DFT results

formula	symmetry	case	method	theoretical band gap E_g [eV]	measured
LiAgCdGeSe3Te	P1	-	GW (G0W0@r2SCAN)	1.58	-
SrCrNiP2	F222	-	TM	0.00	-
NiFe	-	(110) thin film, slab thickness ca. 10 Å, Miller indices {110} in the underlying cubic lattice, Mn substitution at the outermost Fe positions	HSE12s	0.00	-
LaYCu2O4 (11-20)	P-3m1	d_slab = 5.5 Å	HISS+SOC	3.57	-
InGa2NAs2	P1	-	HSE06	0.00	-
ZrO2	Pnma	-	HSE06	5.75	ZrO2 (phase not stated): band gap = 5.8 eV (indirect)
Ti4Al (100)	Imma	d_slab = 6.6 Å	HSE06	0.00	-
Al2SiO5	Cmcm	-	r2SCAN+D4	6.58	Al2SiO5 (Pnma): band gap = 9.1 eV (single crystal, XPS valence edge plus core-level electron energy loss onset)
CaPtAl	P-62m	-	r2SCAN	0.00	-
AgCu5	P4/mmm	-	HSE06	0.00	-
CeRh2Ge2 (100)	I4/mmm	d_slab = 8.2 Å	LDA+SOC	0.00	-
SrNiH6 (11-20)	R-3m	d_slab = 4.7 Å	HSE06	3.96	-